At the LDA level, SnPtO₄ (I4₁md, #109) (remark: doubtful: it includes the strain energy of another functional's geometry) shows a ΔH_f of -1.44 eV/atom.
According to MVS, ferberite (FeWO₄) (+2.25% (001) biaxial strain) has a mean density of states in a window of roughly ±0.4 eV centred on E_F of 0.447 states/eV per atom, a spin polarization P close to the Fermi level of -99.54 % and a maximum spin magnetic moment on a single atom of 3.758 μB. Experiment gives FeWO4 (P2/c) an ordered moment of 4.75 μB (for Fe, at 30 K, by neutron diffraction, on a powder).
According to r²SCAN+rVV10, TiSnS2Se2 (C2/m) (-0.8% biaxial strain in the (100) plane) has a mean density of states in a window of roughly ±0.2 eV centred on E_F of 0.168 states/eV per atom, a strain energy of 1.128 meV atom⁻¹ and a mean biaxial stress (tension positive) of -1.056 GPa.
According to r²SCAN+SOC, Ta₂CrFeRu₂ (C2/m, #12) (+4.5% [100] uniaxial strain) (remark: doubtful) has a calculated bandgap energy of 0.00 eV.
According to PBEsol, Al₄CO₄ (Cmc2₁, #36) (-1% (001) biaxial strain) has a strain energy of 1.944 meV atom⁻¹ and a mean biaxial stress (tension positive) of -2.439 GPa.
At the PET-OMAD-S (machine-learned potential) level, fluorite-type AuIn₂ shows a K_0 of 68 GPa.
At the PBEsol level, Ni2AgPb (Fm-3m) shows a lattice constant a of 6.192 Å, a density of 12.10 g/cc, an average nearest-neighbor distance of 2.681 Å and a shortest interatomic distance involving Pb of 2.681 Å.
At the PET-MAD-S 1.6 (machine-learned potential) level, Hf4BC3 (Pm-3m) (+0.8% uniaxial strain along [111]) shows a strain energy of 0.815 meV atom⁻¹ and a uniaxial stress (tension positive) of 2.657 GPa.